DFT results

Within r²SCAN, CsAlSiS$_4$ [I-4] is found to have an electronic permittivity by r2SCAN of 3.39.
Na$_2$Tl$_2$SI$_2$ [I4/mmm] was studied in r²SCAN, where its electronic permittivity by r2SCAN equals 4.46.
Within r²SCAN, KSbF6 [P42/mcm] is found to have an electronic permittivity by r2SCAN of 1.89.
kieserite (MgSO$_4$·H$_2$O) was studied in r²SCAN, where its electronic permittivity by r2SCAN equals 2.41.
Si$_4$As$_2$S$_{11}$ [C2] was studied in r²SCAN, where its electronic permittivity by r2SCAN equals 2.89.
Within r²SCAN, Na$_2$Zn(PO$_4$)(OH) [P2$_1$/c] is found to have an electronic permittivity by r2SCAN of 2.48.
Within r²SCAN, cubic K2SiH6 [Fm-3m] is found to have an electronic permittivity by r2SCAN of 2.80.
Ra$_2$IBr$_3$ [Pmn2$_1$] was studied in r²SCAN, where its electronic permittivity by r2SCAN equals 3.56.
Within r²SCAN, Li$_2$HfTeO$_6$ [R3] is found to have an electronic permittivity by r2SCAN of 3.83.
Within r²SCAN, Li$_2$CuPO$_4$ [Pmn2$_1$] is found to have an electronic permittivity by r2SCAN of 3.03.
Within r²SCAN, ilmenite-type NaBiO$_3$ is found to have an electronic permittivity by r2SCAN of 4.01.
Be$_4$TeSe$_3$ [I-42m] was studied in r²SCAN, where its electronic permittivity by r2SCAN equals 6.00.
Rb2LiYBr6 elpasolite [Fm-3m] was studied in r²SCAN, where its electronic permittivity by r2SCAN equals 3.07.
AsSeI [P3m1] was studied in r²SCAN, where its electronic permittivity by r2SCAN equals 13.51.
KAgSe [P-6m2] was studied in r²SCAN, where its electronic permittivity by r2SCAN equals 6.97.
BaLu2O4 [Cmcm] was studied in r²SCAN, where its electronic permittivity by r2SCAN equals 4.10.
Ga2Al4O9 [C2/m] was studied in r²SCAN, where its electronic permittivity by r2SCAN equals 3.21.
Within r²SCAN, BeGaBS$_4$ [I-4] is found to have an electronic permittivity by r2SCAN of 5.99.
Within r²SCAN, beta-LiAsSe$_2$ is found to have an electronic permittivity by r2SCAN of 9.46.
Within r²SCAN, Li$_2$AuCl$_3$ [P2/c] is found to have an electronic permittivity by r2SCAN of 3.54.
Within r²SCAN, CuGaI$_2$Br$_2$ [P-4] is found to have an electronic permittivity by r2SCAN of 4.38.
KTaO3 [Fd-3m] was studied in r²SCAN, where its electronic permittivity by r2SCAN equals 4.04. In experiments on KTaO3 (Pm-3m), the electronic permittivity is 4.3 (single crystal, infrared reflectivity).
Pt$_2$SeBr$_2$ [C2/c] was studied in r²SCAN, where its electronic permittivity by r2SCAN equals 8.72.
Cu2ZnSiSe4 [Pmn21] was studied in r²SCAN, where its electronic permittivity by r2SCAN equals 7.89.
B3 BeTe was studied in r²SCAN, where its electronic permittivity by r2SCAN equals 6.90. Experiment gives BeTe (F-43m) an electronic permittivity of 7 (zinc blende, 298 K, infrared reflection).
Within r²SCAN, Pb2InTaO6 [Fm-3m] is found to have an electronic permittivity by r2SCAN of 5.94.
calcite LuBO3 [R-3c] was studied in r²SCAN, where its electronic permittivity by r2SCAN equals 3.26.
Within r²SCAN, Rb$_2$NaTlF$_6$ [Fm-3m] is found to have an electronic permittivity by r2SCAN of 2.19.
Within r²SCAN, Rb2AuAlC6 [Pmm2] is found to have an electronic permittivity by r2SCAN of 3.27.
Within r²SCAN, TlW6Br9Cl4 [Imm2] is found to have an electronic permittivity by r2SCAN of 4.47.
ilmenite CdTiO$_3$ was studied in r²SCAN, where its electronic permittivity by r2SCAN equals 5.18.
Within r²SCAN, Pb$_2$AlTaO$_6$ [Fm-3m] is found to have an electronic permittivity by r2SCAN of 5.88.